{"compound": "LuCuO3", "space_group": "Pna21", "method": "r²SCAN+U", "magnetic moment [Bohr magnetons per atom]": 0.00}
{"compound": "Mn₂LaP₂", "space_group": "I4/mmm, #139", "method": "DFT (r2SCAN)", "density [g cm⁻³]": 5.57, "energy relative to competing phases [meV atom⁻¹]": 9, "E_coh per atom [eV/atom]": 4.48, "D(EF) [per eV per atom]": 0.45}
{"compound": "PdMgAs", "space_group": "P4/nmm, #129", "method": "a learned potential, on a structure that the potential relaxed and DFT didn't", "volume after relaxation with a machine-learning interatomic potential instead of DFT [Å³ per atom]": 17.32, "energy of formation ΔEf from a machine-learned interatomic potential at the geometry optimized with that potential rather than DFT [eV/atom]": -0.609, "ΔE_MLIP vs. competing phases (MLIP-relaxed, not DFT-relaxed) [meV atom⁻¹]": 59}
{"compound": "TiO", "space_group": "P-62m, #189", "system": "spin polarization neglected", "lab value": "TiO (Fm-3m): volume = 9.11 Å³/atom (diffraction)", "method": "r²SCAN+U", "mean atomic volume [Å³ per atom]": 10.3}